DFT results

In experiments on GaMg2Li (Fm-3m), the volume is 17.72 Å³/atom (diffraction).
Q: What does PBE+D3(BJ) give for GaMg₂Li (space group Fm3̄m)?
A: The cell volume per atom is 17.4 Å^3/atom.

Task: estimate the DFT-PBE result for diniobium carbide (Nb₂C) (space group P3̄m1) (+1.6% biaxial strain in the (0001) plane).
Answer: cell volume per atom 14.5 Å^3/atom

Task: estimate the MACE-MPA-0 (machine-learned potential) result for Mo2Rh (space group Fm-3m).
Answer: cell volume per atom 17.5 Å^3/atom

Q: What does DFT-PBEsol give for AlKGeO₄ (space group P31c)?
A: The cell volume per atom is 15.4 Å^3/atom.

Q: What does DFT (LDA) give for silicon sesquioxide (Si₂O₃) (space group Cmcm)?
A: The cell volume per atom is 10.0 Å^3/atom.

Task: estimate the DFT-r2SCAN result for In4P2AsSb (space group P-4m2).
Answer: cell volume per atom 28.6 Å^3/atom

Experimentally, BaSi2 (P-3m1) has a volume of 25.20 Å³/atom (diffraction).
Task: estimate the MACE-MPA-0 (machine-learned potential) result for cubic BaSi2 (space group P4132).
Answer: cell volume per atom 25.3 Å^3/atom

Task: estimate the DFT-r2SCAN result for Zn₃Mg₃SSe₅ (space group Cm) (+0.75% biaxial strain in the (001) plane).
Answer: cell volume per atom 24.1 Å^3/atom